PBEsol predicts that HfO2 [Pca21] (+2.25% shear strain between [010] and [001]) has a strain energy of 1.612 meV per atom and a stress in shear of 2.058 GPa. BEEF-vdW gives AuHg4 [I4/m] a density of states N(E) averaged over approximately E_F ± 0.2 eV of 0.265 states/eV per atom. WC predicts that In2Al2NAs3 [Amm2] (remark: doubtful: the average over energy may be far from the value at the Fermi level itself, and can even change the other way) has a density of states N(E) averaged over approximately E_F ± 0.2 eV of 0.130 states/eV per atom. HSE06 predicts that perovskite MnTiO3 (remark: not the ground state) has a largest atomic spin magnetic moment of 4.571 μB. In experiments on MnTiO3 (R-3), the ordered moment is 4.55 μB (for Mn, at 4.2 K, by neutron diffraction).